crystal  space group  system  experiment  method  remark  result
tetragonal lanthanum palladium gallium germanide (LaPd2GaGe)  P4/nmm, No. 129  (100) face, 8.6 Å thick film  -  rev-vdW-DF2  -  DOS within ~0.2 eV of E_F 0.582 states/eV per atom
NbW3S3Se5  Pm  neutral S vacancy (site 3 of 3), 24-atom cell  -  r2SCAN+SOC  -  DOS within ~0.4 eV of E_F 0.291 states/eV per atom
monoclinic zirconium nitride (Zr3N2)  C2/m, No. 12  Hf_{Zr} center (site 1 of 2), 1/21 substitution  -  r2SCAN+SOC  -  DOS within ~0.4 eV of E_F 0.422 states/eV per atom
La3AgSnS7  P63  Cl substituting for S (site 2 of 3), 1 in 14  -  DFT (LDA)  -  total spin moment m_s of the cell 1 μB; largest single-site spin moment (m_max) 0.373 μB
Ti6GaSi  P-6m2  -  -  DFT-r2SCAN  -  cell length a 5.658 Å; c lattice constant 4.558 Å
orthorhombic ordered Cs0.5Rb0.5LiCdTe2  C222, No. 21  -  -  DFT-HSE06  -  transverse sound velocity v_t of the polycrystalline aggregate 1.460 km/s; θ_D^el 149.6 K
monoclinic palladium gold telluride (Pd8Au2Te)  C2/m, No. 12  (100) face, 6.9 Å thick film  -  DFT-PBEsol  -  E_vac − E_F 5.14 eV
monoclinic strontium silver bismuth selenide (SrAgBiSe3)  P21/m, No. 11  Sb_{Bi} center, 1/4 substitution  -  DFT-PBEsol  -  calculated largest energy gap near the Fermi level 0.802 eV; calculated energy gap between occupied and unoccupied states 0.802 eV
rhombohedral intermetallic Pt2CuZn  R-3m, No. 166  neutral V_{Pt} center, 36-atom supercell, referenced to the pure elements  -  WC  doubtful: it includes the strain energy of another functional's geometry  formation enthalpy 2.05 eV
Cu2MnSiS4  I-42m  In substituting for Si, 1 in 5  -  DFT-PBEsol  -  total spin moment m_s of the cell 24 μB; largest single-site spin moment (m_max) 4.096 μB
orthorhombic intermetallic TaAl2  Pnma, No. 62  Ti_{Ta} center, 1/8 substitution  -  DFT-r2SCAN  -  substitution energy -0.52 eV
Ge2Si5  C2/m  -  -  GLLB-SC  -  calculated band gap 0.88 eV
tetragonal Ti2SiAs3  P-4m2, No. 115  neutral As_{Si} center, 48 atoms/cell  -  optB88-vdW  -  DOS within ~0.4 eV of E_F 0.346 states/eV per atom
orthorhombic intermetallic TiTaPt2Al4  Pmm2, No. 25  -  -  DFT-HSE06  -  DOS within ~0.4 eV of E_F 0.463 states/eV per atom
(001) monoclinic barium titanate surface  C2/c, No. 15  8.9 Å thick film  bulk BaTiO3 (tetragonal, P4mm): band gap 3.3 eV  DFT-HSE06  -  calculated band gap 5.17 eV
Ba2PbF6  Immm  -  -  DFT-r2SCAN  -  formation energy -3.67 eV per atom
monoclinic zirconium tantalum nitride (Zr5TaN6)  Pm, No. 6  -  -  DFT-PBEsol  -  DOS within ~0.4 eV of E_F 0.311 states/eV per atom
orthorhombic indium gold zirconium telluride (InAuZrTe3)  Cmcm, No. 63  (010) face, 22.4 Å thick film  -  DFT-PBEsol  -  DOS within ~0.2 eV of E_F 0.176 states/eV per atom
trigonal zinc bismuth oxide (ZnBi2O6)  P-31m, No. 162  (11-20) face, 8.2 Å thick film  -  r2SCAN+D3(BJ)  -  IP 7.99 eV
(0001) hexagonal intermetallic Sc3Ga surface  P63/mmc, No. 194  9.8 Å thick film  -  r2SCAN+SOC  -  DOS within ~0.2 eV of E_F 1.439 states/eV per atom
YCuBC  P4/nmm  -  -  DFT-PBEsol  -  elastic stiffness constant C33 267.4 GPa; elastic stiffness constant C44 74.43 GPa; Poisson's ratio from the Hill-averaged bulk and shear moduli 0.255; polycrystalline longitudinal sound velocity 6.685 km/s; transverse sound velocity v_t of the polycrystalline aggregate 3.835 km/s; θ_D^el 550.2 K
monoclinic ordered Cs0.5K1.5LiSb  Pm, No. 6  -  -  PET-MAD-S 1.6 (machine-learned potential)  -  average volume per atom 37.5 Å³/atom
orthorhombic intermetallic Ti2Zn3Al3  Pmmm, No. 47  neutral V_{Zn} center (next to 6 Al, 4 Ti and 2 Zn), 32-atom supercell, referenced to the pure elements  -  DFT-r2SCAN  -  formation enthalpy 1.93 eV
(110) tetragonal intermetallic CaSc4Pd5 surface  P4/mmm, No. 123  9.4 Å thick film  -  DFT-HSE06  -  calculated band gap 0.00 eV
trigonal zirconium platinum selenide (Zr2Pt3Se10)  P-3m1, No. 164  neutral Se_{Pt} center (site 2 of 2), 45-atom supercell, referenced to the pure elements  -  rVV10  -  formation enthalpy 1.64 eV
(010) orthorhombic intermetallic Pd5Ag surface  Cmmm, No. 65  17.6 Å thick film  -  vdW-DF3-opt2  -  calculated band gap 0.00 eV
(100) orthorhombic ordered Mg0.4Hg0.2Zn0.4Te surface  Imm2, No. 44  4.4 Å thick film  -  DFT-r2SCAN  -  electron affinity 3.16 eV
tetragonal vanadyl phosphate  P4/nmm, No. 129  -  -  TASK  -  harmonic average of the effective mass of holes over crystal directions 1.993 m₀
monoclinic antimony sulfoiodide  C2/m, No. 12  -  SbSI (Pnma): band gap 1.9 eV (powder, room-temperature diffuse reflectance)  DFT-PBEsol  -  calculated largest energy gap near the Fermi level 1.270 eV; calculated energy gap between occupied and unoccupied states 1.270 eV
rhombohedral intermetallic Sc4Ag2ZnAl  R-3m, No. 166  neutral Ag_{Zn} center, 32-atom supercell, referenced to the pure elements  -  SevenNet-0 (machine-learned potential)  -  formation enthalpy 0.13 eV
CsTlTe  P3m1  (11-20) surface, 14.9 Å film  -  DFT-r2SCAN  -  surface energy 0.12 J/m^2
rhombohedral cobalt copper oxide (CoCuO3)  R-3, No. 148  (11-20) face, 4.8 Å thick film  -  DFT-PBEsol  doubtful  total magnetic moment per atom 0.01 μB per atom